First-principles data

MACE-MPA-0 (machine-learned potential) gives CdZnTe<sub>2</sub> (P3m1) a c<sub>44</sub> of 12.57 GPa.
SevenNet-l3i5 (machine-learned potential) predicts that La<sub>2</sub>ZnSiO<sub>6</sub> (P4/mmm) has a c<sub>44</sub> of 61.79 GPa.
rev-vdW-DF2 gives CdZn3S4 (P-43m) a c<sub>44</sub> of 28.08 GPa.
PET-OMat-S (machine-learned potential) predicts that wurtzite CdS (P63mc) has a c<sub>44</sub> of 15.57 GPa, a VRH Poisson's ratio of 0.352, a polycrystalline longitudinal sound velocity of 4.080 km/s, a transverse elastic wave velocity in the polycrystal of 1.951 km/s and a Debye temperature (elastic) of 220.0 K. Measurements on it find a C44 of 15.3 GPa (greenockite, single crystal, 298 K, constant electric field), a Poisson's ratio of 0.364 (isotropic average of measured elastic constants), a longitudinal speed of sound of 4.5 km/s (single crystal, 300 K, piezoelectrically active mode), a transverse speed of sound of 1.79 km/s and a Debye temperature of 215 K (hexagonal).
PET-OMat-S (machine-learned potential) gives LuCoFeO4 (R3m) a c<sub>44</sub> of 60.10 GPa.
PET-OMat-S (machine-learned potential) gives Bi<sub>2</sub>RuFeO<sub>6</sub> (R3) a c<sub>44</sub> of 36.34 GPa.
MACE-MPA-0 (machine-learned potential) gives Eu<sub>2</sub>InAl<sub>3</sub> (R-3m) a c<sub>44</sub> of 46.40 GPa, a VRH Poisson's ratio of 0.139, a polycrystalline longitudinal sound velocity of 4.193 km/s, a transverse elastic wave velocity in the polycrystal of 2.716 km/s and a Debye temperature (elastic) of 310.2 K.
DFT-LDA predicts that D03 Cu<sub>3</sub>Al (Fm-3m) has a c<sub>44</sub> of 121.8 GPa and a VRH Poisson's ratio of 0.387.
SevenNet-l3i5 (machine-learned potential) gives Pb<sub>2</sub>SnTiO<sub>6</sub> (P4mm) (remark: doubtful: the cell is unstable against strain in DFT) a c<sub>44</sub> of 42.37 GPa, a VRH Poisson's ratio of 0.291, a polycrystalline longitudinal sound velocity of 4.440 km/s, a transverse elastic wave velocity in the polycrystal of 2.410 km/s and a Debye temperature (elastic) of 333.8 K.
PET-OMAD-S (machine-learned potential) gives GaAlAsSb (P3m1) a c<sub>44</sub> of 25.39 GPa.
r2SCAN meta-GGA predicts that LiPd<sub>2</sub>Sb (Fm-3m) has a c<sub>44</sub> of 56.09 GPa and a VRH Poisson's ratio of 0.377.
SevenNet-0 (machine-learned potential) gives Zr<sub>3</sub>GeO<sub>8</sub> (R-3m) a c<sub>44</sub> of 143.4 GPa, a VRH Poisson's ratio of 0.332, a polycrystalline longitudinal sound velocity of 7.262 km/s, a transverse elastic wave velocity in the polycrystal of 3.645 km/s and a Debye temperature (elastic) of 548.5 K.